DFT results

CuIn$_2$LiSe$_4$ [I$\bar{4}$, no. 82], -2.4% biaxial strain in the (001) plane by PET-OMAD-S (machine-learned potential) → cell volume per atom 24.4 Å³/atom
cubic FLaO [F$\bar{4}$3m, no. 216] by BLYP → heat of formation -4.06 eV/atom; vs measured: FLaO (R-3m): formation enthalpy -1211 kJ/mol (powder, 298 K, oxide melt drop solution calorimetry)
BaSrCrBiSe6 [F-43m] by LAK → net spin moment 0.31 μ_B/atom
ordered Hf$_{0.5}$Ti$_{0.5}$O$_2$ [I$\bar{4}$m2, no. 119], -2.4% biaxial strain in the (001) plane, other dimensions held by PBE (remark: without LO-TO splitting) → top zone-centre optical mode 733 cm⁻¹
Al$_3$SSe$_2$ [Cm, no. 8] by PBE+D3(BJ) → computed electronic band gap 1.24 eV
Al$_3$BiO$_6$ [R3, no. 146] by LDA → computed direct gap E$_g$,dir 2.765 eV
AgIn [P3m1], -0.8% uniaxial strain along [0001] by r2SCAN → computed electronic band gap 0.00 eV
Hf2ZrTiSi4 [Pmm2] by LAK (remark: doubtful: it includes the strain energy of another functional's geometry) → heat of formation -0.38 eV/atom
ordered Nb$_{0.5}$Ta$_{0.5}$C [R$\bar{3}$m, no. 166], on the lattice of HfTaC2 by PET-OMAD-S (machine-learned potential) → minimum optical phonon frequency ω$_{min}$ at the Γ point (imaginary modes negative) 76.49 cm⁻¹
Cs$_2$O [R$\bar{3}$m, no. 166], +3% uniaxial strain along [1-100], other dimensions held by HSE06@PBE → computed direct gap E$_g$,dir 2.267 eV; vs measured: unstrained Cs2O (R-3m): smallest direct gap 2.2 eV (powder, 4.2 K, optical absorption)
L12 GeNi$_3$ [Pm$\bar{3}$m, no. 221] by AM05 → minimum optical phonon frequency ω$_{min}$ at the Γ point (imaginary modes negative) 175.5 cm⁻¹
ordered PbS$_{0.5}$Se$_{0.5}$ [R$\bar{3}$m, no. 166] by PBEsol (remark: doubtful: the gap is so narrow that the bands may be crossed or inverted) → computed electronic band gap 0.11 eV; vs measured: PbS0.5Se0.5 (alloy, Fm-3m): band gap 0.33 eV (300 K)
Y2TiAlO6 [P4/mmm] by SevenNet-l3i5 (machine-learned potential) → cell volume per atom 11.0 Å³/atom
Al$_2$Fe [I4/mmm, no. 139], on the lattice of RuAl2 by PBE → B$_0$ 96 GPa
CoRu$_3$ [Pmm2, no. 25] by PBEsol → cell volume per atom 12.6 Å³/atom
NbO$_5$Ta [Pm, no. 6] by GW (G0W0 from PBE) → computed direct gap E$_g$,dir 3.619 eV
LaSi$_2$Zn$_2$ [Imm2, no. 44] by PBE → density of states within about 0.2 eV of the Fermi energy 0.277 states/eV per atom
Ag$_4$Fe$_2$GaSi [R$\bar{3}$m, no. 166] by SevenNet-l3i5 (machine-learned potential) → minimum optical phonon frequency ω$_{min}$ at the Γ point (imaginary modes negative) 31.80 cm⁻¹
Mg2CdWTe6 [Fm-3m] by PBEsol → density of states within about 0.2 eV of the Fermi energy 0.993 states/eV per atom, energy per atom referenced to the Imm2 structure 447.0 meV per atom
TiSn3S5Se3 [P3m1], -1.2% uniaxial strain along [1-100] by PBE+D3(BJ) (remark: doubtful: the cells may differ in a second way, such as a distortion that only some of them made, so their differences needn't come from the stated change) → energy relative to the unstrained structure 1.187 meV per atom
MnNiCoPd [P4mm] by r2SCAN (remark: doubtful: it includes the strain energy of another functional's geometry) → heat of formation -0.11 eV/atom
Pt$_4$Si$_3$Ti [Pm, no. 6], -2.4% biaxial strain in the (010) plane by rSCAN → computed electronic band gap 0.00 eV
SiGe5P8 [Pm], at 2 GPa by AM05 → cell volume per atom 21.6 Å³/atom
C$_5$Si [P3m1, no. 156], -0.75% biaxial strain in the (0001) plane by PBE0 → computed electronic band gap 2.65 eV
CrNaO$_2$ [C2/m, no. 12], at 4 GPa by revTPSS → net spin moment 0.00 μ_B/atom
AlCdInO$_4$, 2D sheet by PBE+D3(BJ) (remark: doubtful: it includes the strain energy of another functional's geometry) → heat of formation -1.64 eV/atom
As$_7$Ga$_3$In$_4$ [R3m, no. 160], R3m order with 43% unlike pairs by PBE → relative energy taking the R3m atomic ordering with 29% unlike-species pairs as zero 0.280 meV per atom
CuFeO$_7$V$_2$ [C2, no. 5], +0.8% biaxial strain in the (010) plane by PBEsol → density of states within about 0.4 eV of the Fermi energy 0.464 states/eV per atom, spin polarization near the Fermi level -55.11 %, largest local magnetic moment (spin contribution) 3.783 Bohr magnetons, energy relative to the unstrained structure 0.398 meV per atom, mean in-plane stress σ$_∥$ (positive = tensile) 1.059 GPa
GeIn$_2$O$_7$Si [Cm, no. 8] by GW (G0W0 from PBE) → computed direct gap E$_g$,dir 3.998 eV
hcp Ni [P63/mmc], spins alternating (0001) planes by PBE → cell volume per atom 10.8 Å³/atom; vs measured: Ni (Fm-3m): volume 10.94 Å³/atom (293 K, diffraction)
Ag$_2$F$_5$Na$_3$ [R$\bar{3}$m, no. 166] by PBEsol → cell volume per atom 13.1 Å³/atom
Br$_4$FeMn, 2D sheet by r2SCAN → density of states at the Fermi level 0.909 states/eV per atom, spin polarization near the Fermi level -100 %, largest local magnetic moment (spin contribution) 4.461 Bohr magnetons